Computed values

At the DFT-r2SCAN level, BeCaB₂O₅ (P2₁/c, monoclinic) (temperature: 300) shows a lattice thermal conductivity in its best direction at 300 K by the Boltzmann equation in r2SCAN of 5.20 W/(m K), a mean lattice thermal conductivity with one isotope of each element at 300 K by the Boltzmann equation in r2SCAN of 3.81 W/(m K), a share of the heat-carrying phonons' scattering that is by four-phonon collisions at 300 K by the Boltzmann equation in r2SCAN of 13 % and a free path beyond which half of the heat is carried at 300 K by the Boltzmann equation in r2SCAN of 4.9 nm.
At the r2SCAN+rVV10 level, Bi₃SbBrCl₃ (C2/m, monoclinic) shows a calculated least direct gap of 0.62 eV.
According to DFT-r2SCAN, RaSn2P2 (I41/amd) has a density of 5.59 g/cm³, an energy above competing phases of 71 meV/atom and a cohesive energy of 3.44 eV/atom.
At the r2SCAN+rVV10 level, AgCaSb (P6₃mc, hexagonal) shows a magnetic moment of 0.00 μB per atom.
According to DFT-HSE06, SrLi₄P₂ (R3̄m, rhombohedral) has a volume of 17.6 Å³ per atom.
At the DFT-HSE06 level, HgSeO2F (P21/c) shows a calculated least direct gap of 4.26 eV.
At the DFT-r2SCAN level, Ba₇B₁₆O₃₁ (C2, monoclinic) shows a calculated band gap of 5.23 eV.
According to DFT-PBEsol, PdCoO₂ delafossite has a phonon-limited resistivity at 300 K along the best direction of 3.01 μΩ cm, a ratio of the highest to the lowest resistivity by direction of 233.21, a phonon-limited resistivity at 77 K by Ziman's formula of 0.60 μΩ cm, a rise of the phonon-limited resistivity with temperature at 300 K of 0.38 % per K, a Drude lifetime of the electrons at 300 K of 83.7 fs and a plasma energy in PBEsol of 3.60 eV. Measurements on PdCoO2 (R-3m) find a plasma energy of 4.13 eV (in the basal plane, at 295 K, from the optical conductivity, on a single crystal).
At the DFT-r2SCAN level, NbTi₆C (P3̄m1, trigonal) shows a density of 5.07 g/cm³, an energy above competing phases of 98 meV/atom, a cohesive energy of 5.45 eV/atom and a states at Fermi level of 1.05 per eV per atom.
According to DFT-r2SCAN, Pt₂MgSi (P2₁, monoclinic) has a magnetic moment of 0.00 μB per atom.
According to Boltzmann equation in PET-MAD, on a structure that the potential relaxed and DFT didn't, Cu₃LiNa₂N₂ (C2/m, monoclinic) (temperature: 300) has a mean lattice thermal conductivity at 300 K by the Boltzmann equation in a learned potential of 2.19 W/(m K), a lattice thermal conductivity in its best direction at 300 K by the Boltzmann equation in a learned potential of 2.83 W/(m K), a lattice thermal conductivity in its worst direction at 300 K by the Boltzmann equation in a learned potential of 1.64 W/(m K), a ratio of the best direction's lattice thermal conductivity to the worst's at 300 K by the Boltzmann equation in a learned potential of 1.72, a mean lattice thermal conductivity with one isotope of each element at 300 K by the Boltzmann equation in a learned potential of 2.22 W/(m K) and a mean width of the phonons, as a share of their frequency, at 300 K by the Boltzmann equation in a learned potential of 5.1 %.
At the DFT-r2SCAN level, Tc₄AcSi₂ (Cmmm, orthorhombic) shows a volume of 17.9 Å³ per atom.
According to DFT-r2SCAN, TlBH₄ (Pnma, orthorhombic) has a scattering efficiency of the strongest Raman line between 1800 and 2800 cm⁻¹ of 468.1 10⁻⁹ per cm and steradian.
According to r2SCAN+D4, Te₂SeO₇ (Pmn2₁, orthorhombic) has a magnetic moment of 0.00 μB per atom.
At the r2SCAN, for the best-conducting or the mean polarisation level, Ba6PdPt (P312) shows an energy of the lowest plasmon for the best-conducting or the mean polarisation of 6.12 eV.
At the DFT-r2SCAN level, Mg₄YbS₅ (I4/m, tetragonal) shows a formation energy of -1.79 eV per atom.
At the a fit to the RPA's screening (on r2SCAN's bands) level, BiCsS₂ (R3̄m, rhombohedral) shows an inverse range of the screening of 1.19 Å⁻¹.
At the r2SCAN+rVV10 level, Pt₃PdLi₄ (P6̄m2, hexagonal) shows a formation energy of -0.54 eV per atom.
At the r2SCAN+rVV10 level, RbW4S8 (P-1) (wavelength: 633, thickness: 10) shows a contrast of the reflectance between polarisations at 633 nm of 9 points.
At the DFT-r2SCAN level, PtZnGe (P4/nmm) shows a volume of 17.6 Å³ per atom.
According to DFT-HSE06, MgMnI6 (R3) has a calculated least direct gap of 0.69 eV.
According to DFT-r2SCAN, Li2TlBi3F16 (P-4) has a density of 6.32 g/cm³, an energy above competing phases of 50 meV/atom and a cohesive energy of 3.61 eV/atom.
At the rev-vdW-DF2 level, LuOCl (R3̄m, rhombohedral) shows a magnetic moment of 0.00 μB per atom.
According to r2SCAN+D4, TiLi₅N₃ (Imm2, orthorhombic) has a magnetic moment of 0.00 μB per atom.
According to r2SCAN with spin-orbit coupling, Pd₂RbSe₃ (P3̄m1, trigonal) has a valley splitting of the valence edge in r2SCAN of 0.000 meV.
At the r2SCAN, of the electrons alone, at long wavelengths level, Ca3Mg2P8 (C2/m) shows a birefringence of 0.195 and a refractive index of 3.041.
At the DFT-r2SCAN level, ThB2 (P6/mmm) shows a volume of 13.6 Å³ per atom.
According to G0W0 with the Bethe-Salpeter equation (from r2SCAN), Sb₂O₆S (C2, monoclinic) (remark: estimated for the indirect exciton, with the direct one at 5.55 eV) has a calculated optical gap by G0W0 and the Bethe-Salpeter equation of 5.15 eV.
At the r2SCAN+rVV10 level, NbAuK₂O₄ (Amm2, orthorhombic) shows a volume of 15.8 Å³ per atom.
At the DFT-r2SCAN level, BiCdNa (F4̄3m, cubic) shows a density of 6.61 g/cm³, a cohesive energy of 1.78 eV/atom and a states at Fermi level of 0.011 per eV per atom.
According to r2SCAN+rVV10, SnNaAs (P6₃mc, hexagonal) has a calculated Kane energy of the transition across the least direct gap of 3.05 eV and a calculated height of the onset of absorption above the band gap of 0.75 eV.
According to DD-r2SCANH with spin-orbit coupling, Li3BiO4 (P42/mnm) has an excess of the least direct gap over the band gap by DD-r2SCANH of 0.30 eV.